First-principles data

Mg2CrMoO8 (magnesium chromium molybdenum oxide) [Amm2], -0.75% uniaxial strain parallel to [100] | DFT-PBEsol | theoretical band gap: 2.6 eV
Ge7Si5 [Cm] | DFT-PBE | theoretical band gap: 0.4 eV
InGaN2 [P3m1] | HSE06@PBE | theoretical band gap: 1.5 eV [experiment: In0.5Ga0.5N (alloy, wurtzite, P63mc): band gap 1.75 eV (film, 295 K, optical absorption)]
LaPt5 [P6/mmm] | DFT-PBEsol | theoretical band gap: 0.0 eV [experiment: band gap 0 eV (CaCu5 type, a metal, no gap)]
TaTiSi2 (tantalum titanium silicide) [R-3m], -3% (0001) biaxial strain | DFT-PBE | theoretical band gap: 0.0 eV
Ti3Mo3C2O4 [P-3m1] | DFT (LDA) | theoretical band gap: 0.0 eV
ordered K0.5Li0.5HO [P-4m2] | PBE0@PBE | theoretical band gap: 5.9 eV
PtS2 (platinum disulfide), atomically thin sheet | DFT-PBE | theoretical band gap: 1.8 eV